DFT results

Calculations on InGaPSb (Pmm2) with PBE (remark: doubtful: it includes the strain energy of another functional's geometry) yield a ΔH_mix relative to Ga₂PSb (P4̄m2) and In₂PSb (P4̄m2) of 15.41 meV/atom.

With LDA, we obtain for a sheet of herzenbergite (SnS) (1-layer slab) (remark: doubtful: it includes the strain energy of another functional's geometry) a ΔE_f of -0.4 eV per atom.

Calculations on the (010) surface of Te2GeO6 (P21/c) (13.7 Å film) with PBEsol+D3(BJ) yield an IP of 6.5 eV.

Calculations on HfTa₃O₈ (C2/m) with LAK yield a near-Fermi-level density of states (DOS, window half-width ≈ 0.4 eV) of 0.410 states/eV per atom.

Calculations on a neutral Pb_Cd center in Pb₃CdSe₂Te₂ (R3̄m) (32-atom supercell, elemental reference states) with PET-MAD-S 1.6 (machine-learned potential) yield an E_form of -0.1 eV.

Calculations on GeSiO4 (C2221) with r²SCAN yield a volume per atom of 14 A^3/atom.

Calculations on Li₃FeN₂ (C2/c) with PBE yield an a of 6.686 Å, a b lattice parameter of 9.508 Å and a c of 4.657 Å.

Calculations on a (010)-oriented ScTaO₄ surface (P1̄) (thickness t = 5.1 Å) with PBEsol yield a calculated smallest valence-to-conduction band gap at the same k-point of 2.684 eV.

With HSE06@PBE, we obtain for a (112̄0)-oriented GaAl₃N₄ surface (P3m1) (thickness t = 6.3 Å) a calculated smallest valence-to-conduction band gap at the same k-point of 3.679 eV. In the lab, Al0.75Ga0.25N (alloy, wurtzite, P63mc) shows a band gap of 5.25 eV (film, 300 K, deep-UV photoluminescence).

With PBE, we obtain for a (100)-oriented MgW surface (Cmmm) (thickness t = 11.8 Å) a workfunction of 3.6 eV.

With HSE06@PBE, we obtain for a (100)-oriented GaAl₂As₃ surface (I4̄m2) (thickness t = 6.0 Å) an electron affinity (EA) of 4.8 eV.

With LDA, we obtain for Pb₆Sn₄SeS₃Te₆ (C2) (remark: doubtful: the cell and its end members may not have kept one structure) a ΔH_mix relative to Pb₃Sn₂Se₂Te₃ (Imm2) and Pb₃Sn₂S₂Te₃ (Imm2) of 0.645 meV/atom.

Calculations on a Zn_Al center (next to 10 Al and 3 Co) in Co₂Al₅ (P6₃/mmc) (sublattice concentration 1/20) with LDA (remark: doubtful: the average over energy may be far from the value at the Fermi level itself, and can even change the other way) yield a near-Fermi-level density of states (DOS, window half-width ≈ 0.4 eV) of 0.363 states/eV per atom.

Calculations on a sheet of 4H-SnS₂ (P6₃mc) (1-layer slab) with SCAN yield an electron affinity (EA) of 5.2 eV. Measurements on SnS2 (P-3m1) find an electron affinity of 4.16 eV (single crystal, 300 K, slight surface contamination, possible band bending, XPS and IPES).

With PBE, we obtain for a neutral Vac_Nb center in A15 Nb₃Os (32-site supercell) a near-Fermi-level density of states (DOS, window half-width ≈ 0.4 eV) of 0.784 states/eV per atom.

Calculations on Hf2Te2H3F (Fmmm) with PBE yield a calculated band gap E_g of 0.0 eV.